First-principles data

We ran DFT-PBEsol on CaSrCrSnO₆ (F4̄3m) and found that its cell volume per atom is 11.9 Å³/atom.

When ScMnGe (Pnma) is calculated with AM05 (remark: not the ground state), the cell volume per atom is 15.8 Å³/atom.

When unstrained HfO2 (P21/c) is measured, the volume is 11.53 Å³/atom (diffraction). When HfO2 (Pca21) (-1.5% uniaxial strain along [001]) is calculated with DFT (r2SCAN), the cell volume per atom is 11.0 Å³/atom.

When ReB2 (P63/mmc) is calculated with DFT-PBEsol, the cell volume per atom is 8.8 Å³/atom.

We ran hybrid DFT (HSE06) on BaSn2Te3 (P-3m1) (P3m1 order with 17% unlike pairs) and found that its cell volume per atom is 35.9 Å³/atom.

We ran rev-vdW-DF2 on Au₂RuBr₆ (R3̄) and found that its cell volume per atom is 25.5 Å³/atom.

We ran MACE-MPA-0 (machine-learned potential) on Sc₆RuTe₂ (P6̄2m) (uniaxial strain ε = -1.5% along [11̄00]) and found that its cell volume per atom is 22.3 Å³/atom.

When Na₄GaCl₅ (C2/m) is calculated with DFT-PBEsol, the cell volume per atom is 22.8 Å³/atom.

When Ga₅B₂N₅P₂ (R3m) is calculated with r²SCAN+rVV10, the cell volume per atom is 11.3 Å³/atom.

When C₂F₆S (P2₁/m) is calculated with rev-vdW-DF2, the cell volume per atom is 13.5 Å³/atom.

When RuWMoO₈ (Cm) ((100) in-plane biaxial strain of +1.5%) is calculated with DFT-PBEsol, the cell volume per atom is 13.5 Å³/atom.

When ZrMoWO₈ (Cm) (uniaxial strain ε = +0.75% along [010]) is calculated with DFT-PBEsol, the cell volume per atom is 16.6 Å³/atom.

We ran HISS on HfV₄Mo (Cmmm) and found that its cell volume per atom is 14.9 Å³/atom.

We ran CHGNet 0.3.0 (machine-learned potential) on V₂GaC (P6₃/mmc) and found that its cell volume per atom is 12.1 Å³/atom.

When Hf₃AuN (Pm3̄m) is calculated with DFT (r2SCAN), the cell volume per atom is 16.9 Å³/atom.

We ran DFT (LDA) on LiNbO3-type ZnGeO₃ and found that its cell volume per atom is 9.5 Å³/atom.

We ran DFT (r2SCAN) on V₅Al₄ (I4/mmm) ((110) in-plane biaxial strain of -0.5%) and found that its cell volume per atom is 14.0 Å³/atom.

We ran rSCAN on AuBi (P4/mmm) and found that its cell volume per atom is 23.7 Å³/atom.

Measurements on unstrained TaCo3 (Pm-3m) find a volume of 12.36 Å³/atom (diffraction). We ran EAM (force field) on L12 TaCo₃ (uniaxial strain ε = -1.5% along [111]) and found that its cell volume per atom is 12.3 Å³/atom.

When Ga₂TeSe (P3̄m1) (P3̄m1 configuration, 0% heteroatomic pairs) is calculated with HSE06+D3, the cell volume per atom is 27.8 Å³/atom.

When SrPb2Te3 (Immm) is calculated with DFT (r2SCAN), the cell volume per atom is 36.0 Å³/atom.

We ran DFT (r2SCAN) on In₆AlP₅Sb₂ (R3m) and found that its cell volume per atom is 27.5 Å³/atom.

Experiment gives YTe (Fm-3m) a volume of 28.30 Å³/atom (diffraction). When rocksalt YTe (Fm3̄m) is calculated with DFT (r2SCAN), the cell volume per atom is 29.3 Å³/atom.

We ran r²SCAN+D3(BJ) on Ga₄Al₄Se₇S (P3m1) (at 4.5 GPa) and found that its cell volume per atom is 21.9 Å³/atom.